First-principles data

crystal, space group, system, measured, functional, result
aluminum ruthenium oxide (AlRuO3), No. 18, -, -, r2SCAN meta-GGA, volume 9.2 Å3/atom
Zn9Be2Mn2As2Te10, P-4m2, -, -, r2SCAN+rVV10, enthalpy of formation -0.47 eV/atom
Cd1 La1 Li1 O6 Te1, No. 146, -, -, r2SCAN+rVV10, net magnetization 0.00 Bohr magnetons per atom
CaFe2O4-type BaGd2O4, -, -, -, HSE06 hybrid DFT, calculated lowest direct bandgap 4.68 eV; calculated Eg^SOC 4.66 eV
Fe2W2O9, P21/m, -, -, r2SCAN meta-GGA, net magnetization 0.00 Bohr magnetons per atom
I-Cu2WS4, -, -, -, DD-r2SCANH with spin-orbit coupling, minimum direct energy gap less the fundamental gap with the dielectric-dependent hybrid DD-r²SCANH 0.33 eV
C6 Pb1 Si2 Ti9, No. 194, -, -, r2SCAN meta-GGA, volume 12.6 Å3/atom
Co-Rh compound Co2Rh, No. 62, -, -, r2SCAN meta-GGA, ρ 10.22 g cm⁻³; decomposition energy (negative if stable) 30 meV per atom; cohesive energy 4.96 eV/atom; N(EF) 0.74 per eV per atom
cesium indium telluride (Cs5InTe4), No. 23, -, -, HSE06 hybrid DFT, calculated band gap 2.45 eV
manganese zinc arsenide (MnZn2As2), No. 164, -, -, r2SCAN meta-GGA, net magnetization 0.00 Bohr magnetons per atom
CdZn3Si4As8, P-4, -, -, HSE06 hybrid DFT, net magnetization 0.00 Bohr magnetons per atom
zinc-blende InAs, F-43m, -, band gap = 0.42 eV (zinc blende), r2SCAN meta-GGA, calculated lowest direct bandgap 0.05 eV
Ga7C, Fmm2, -, -, r2SCAN meta-GGA, ρ 5.68 g cm⁻³; decomposition energy (negative if stable) 43 meV per atom; cohesive energy 3.39 eV/atom; N(EF) 0.17 per eV per atom
nickel silicide (NiSi9), No. 63, -, -, r2SCAN meta-GGA, calculated band gap 0.00 eV
lutetium scandium vanadium germanide (Lu3ScV4Ge4), No. 99, -, -, r2SCAN meta-GGA, shear elastic modulus 65 GPa; tensile modulus 158 GPa
cristobalite-type BPO4, -, -, -, derived from diffusion Monte Carlo on cohesion (with LDA's fixed nodes) and from the RPA on formation and cohesion (on r2SCAN's orbitals), RPA underbinding in the cohesive energy 0.35 eV/atom
Nb-Mn-Ni compound NbMn3Ni5, No. 146, -, -, r2SCAN meta-GGA, net magnetization 0.00 Bohr magnetons per atom
ordered Cs0.125Rb0.875Au, No. 166, -, -, r2SCAN meta-GGA, net magnetization 0.00 Bohr magnetons per atom
La-Co-Ru compound La4Co5Ru, No. 5, -, -, r2SCAN meta-GGA, ρ 7.73 g cm⁻³; decomposition energy (negative if stable) 73 meV per atom; cohesive energy 4.62 eV/atom; N(EF) 0.75 per eV per atom
Nb2VS9, P21/m, "double counting: fixed, bands: pbesol, kelvin: 600", -, PBEsol+DMFT at 600 K with a fixed double counting, "percentage of magnetic-ion-derived states at the poorer edge of the DMFT gap Eg, reported as 0 if Eg is zero or set by a wide band 0.00 %"
BeReN3, C2/m, -, -, HSE06 hybrid DFT, calculated lowest direct bandgap 1.52 eV
copper tin phosphide (CuSnP), No. 62, -, -, r2SCAN+rVV10, net magnetization 0.00 Bohr magnetons per atom
scandium molybdenum oxide (Sc2MoO6), No. 150, -, -, r2SCAN meta-GGA, net magnetization 0.00 Bohr magnetons per atom
barium boride (Ba3B2), No. 12, -, -, r2SCAN meta-GGA, ρ 3.66 g cm⁻³; cohesive energy 3.86 eV/atom; N(EF) 0.39 per eV per atom
Cl13 P1 Re2, No. 11, -, -, HSE06 hybrid DFT, calculated lowest direct bandgap 2.78 eV
Sc-Ag-Ga-Bi compound ScAg3GaBi3, No. 6, -, -, r2SCAN+rVV10, enthalpy of formation -0.16 eV/atom
B5 C2, No. 14, -, -, r2SCAN meta-GGA, bulk elastic modulus 266 GPa
Li2CrSi4O10, P-1, -, -, r2SCAN+U+rVV10, maximum on-site magnetic moment 3.06 Bohr magnetons; magnetisation μ0M 0.00 T; min(E_non-FM) − EFM -4 meV per magnetic atom
BaZn4O5, Pca21, -, -, r2SCAN meta-GGA, volume 13.7 Å3/atom
Mn23B6, Fm-3m, "double counting: fixed, bands: r2scan, kelvin: 600", -, r2SCAN+DMFT at 600 K with a fixed double counting, "percentage of magnetic-ion-derived states at the poorer edge of the DMFT gap Eg, reported as 0 if Eg is zero or set by a wide band 0.00 %"
As4 Ge1 Hg1 In2, No. 82, -, -, r2SCAN meta-GGA, shear elastic modulus 29 GPa; tensile modulus 75 GPa
thallium neodymium vanadium nitride (TlNdVN3), No. 14, nonmagnetic calculation, -, r2SCAN meta-GGA, ρ 7.81 g cm⁻³